rhombohedral CdGaSbSe(11-20) surface (space group R3m), 15.1 Å thick film
functional: PBEsol
conduction band minimum below the vacuum level: 4.14 eV

tetragonal Sc4SbTe3 (space group I4/mmm)
functional: r²SCAN
cell parameter a: 5.880 angstrom
c: 11.81 angstrom
density ρ: 5.568 g/cm3
mean nearest-neighbour (NN) spacing: 2.904 angstrom
shortest interatomic distance: 2.843 angstrom

ScInN2 (space group Pmc21)
functional: PET-OMAD-S (machine-learned potential)
lowest zone-center optical phonon frequency (negative if imaginary): 77.34 cm⁻¹

SrCrNiP2 (space group F222)
functional: r²SCAN
volume: 17.3 Å³/atom

orthorhombic MgRh2Si (space group Cmcm), V_Mg^{×} center, 24-atom host supercell
functional: PBEsol
density of states N(E) averaged over approximately EF ± 0.4 eV: 0.585 states/eV per atom

tetragonal USi2(100) surface (space group I41/amd), 5.8 Å thick film
functional: HSEsol
computed bandgap: 0.00 eV

cubic RaO(110) surface (space group Fm-3m), 22.1 Å thick film
functional: HSE06
mean nearest-neighbour (NN) spacing: 2.710 angstrom
z_max − z_min of the slab's atomic positions: 20.15 angstrom
shortest interatomic distance: 2.578 angstrom

orthorhombic ZrO2 (space group Pca21)
functional: DD-r²SCANH
computed maximum gap around the Fermi energy: 6.238 eV
computed energy gap between occupied and unoccupied states: 6.238 eV
experiment: ZrO2 (P21/c): band gap = 5.3 eV

Cu4Al, (110)-oriented film, thickness ≈ 12 Å, indexed as {210} in the underlying cubic cell, Pt substituted for the outermost Cu
functional: r²SCAN
electron work function: 4.78 eV

BaMnWO6 (space group P312), (11-20) surface, 7.6 Å film
functional: LDA+U
max. atomic spin moment ms: 2.820 μ_B

monoclinic Ta2SnO6 (space group C2/c), Bi_Ta center, 1 of 8 replaced
functional: HSE06
computed maximum gap around the Fermi energy: 1.333 eV
computed energy gap between occupied and unoccupied states: 1.333 eV

monoclinic ScGaO3 (space group C2/c), P_O center (next to 1 Ga and 2 Sc), 1 of 24 replaced
functional: r²SCAN+D3(BJ)
computed energy gap between occupied and unoccupied states: 1.019 eV